Calculations on ordered Sn0.5Ge0.5O2 (Cmmm, #65) (biaxially strained by +1.5% in the (010) plane) with CHGNet 0.3.0 (machine-learned potential) yield a V/N of 11.4 Å3/atom. In experiments on Sr3V2O8 (R-3m), the volume is 14.10 Å³/atom (diffraction). Calculations on palmierite-type Sr3V2O8 with PBE+U yield a V/N of 14.7 Å3/atom. When BaSnO3 (Pm-3m) is measured, the volume is 13.87 Å³/atom (diffraction). Calculations on cubic perovskite BaSnO3 with r²SCAN yield a V/N of 14.1 Å3/atom. With PET-OMAD-S (machine-learned potential), we obtain for ordered Hf0.5Zr0.5O2 (Pmmn, #59) (biaxially strained by +0.75% in the (001) plane) a V/N of 11.1 Å3/atom. With GGA-PBEsol, we obtain for Pb2ScVO6 (Amm2, #38) a V/N of 13.4 Å3/atom. Calculations on NaLaZr2O6 (P4/mmm, #123) with GGA-PBE yield a V/N of 14.1 Å3/atom. With SevenNet-l3i5 (machine-learned potential), we obtain for NaAgPdH4 (I-4m2) a V/N of 11.8 Å3/atom. In experiments on CeB6 (Pm-3m), the volume is 10.11 Å³/atom (100 K, diffraction). With PET-OMat-S (machine-learned potential), we obtain for CeB6 (Pm-3m) a V/N of 10.0 Å3/atom. With LDA, we obtain for NbVGa6 (C2/m, #12) a V/N of 14.5 Å3/atom. Calculations on Mn4SeTe3 (P4mm) with rev-vdW-DF2 yield a V/N of 24.9 Å3/atom. In experiments on GeTe (Fm-3m), the volume is 26.81 Å³/atom (diffraction). Calculations on cubic GeTe with revTPSS yield a V/N of 25.0 Å3/atom. With GGA-PBEsol, we obtain for GaAlO3 (Cm, #8) (biaxially strained by -1% in the (001) plane) a V/N of 9.9 Å3/atom. In the lab, BaBr2 (Pnma) shows a volume of 33.90 Å³/atom (diffraction). Calculations on fluorite-type BaBr2 with GGA-PBE yield a V/N of 39.2 Å3/atom. Experimentally, CdPtF6 (R-3) has a volume of 13.82 Å³/atom (diffraction). Calculations on CdPtF6 (R-3, #148) with PET-OMAD-S (machine-learned potential) yield a V/N of 14.0 Å3/atom. As measured, Fe3Ga (Pm-3m) has a volume of 12.45 Å³/atom (diffraction). With GGA-PBEsol, we obtain for D03 Fe3Ga (Fm-3m) a V/N of 11.6 Å3/atom. With MACE-MPA-0 (machine-learned potential), we obtain for Ti2CSi (R-3m) (+1.5% biaxial strain in the (10-10) plane) a V/N of 13.3 Å3/atom. Calculations on ordered TiMo0.5W0.5Fe4 (P3m1, #156) with PET-OMat-S (machine-learned potential) yield a V/N of 12.3 Å3/atom. Calculations on PtReSe2Te2 (Pm, #6) with r2SCAN+rVV10 yield a V/N of 23.2 Å3/atom. With GGA-PBEsol, we obtain for ordered GeS0.5Se0.25Te0.25 (Cm, #8) a V/N of 21.9 Å3/atom. Calculations on InGaAlN3 (P3m1, #156) with GGA-PBEsol yield a V/N of 12.4 Å3/atom. In experiments on SnSe (Fm-3m), the volume is 27.27 Å³/atom (diffraction). With rev-vdW-DF2, we obtain for β-SnSe (Cmcm) a V/N of 26.8 Å3/atom. Calculations on Nb7NiSi8 (Pm, #6) with MACE-MPA-0 (machine-learned potential) yield a V/N of 15.0 Å3/atom. In the lab, Te (P3221) shows a volume of 33.77 Å³/atom (diffraction). With LDA, we obtain for trigonal Te (P3221) a V/N of 31.0 Å3/atom. Calculations on Pt2BeGe (Fm-3m, #225) with SevenNet-0 (machine-learned potential) yield a V/N of 14.1 Å3/atom.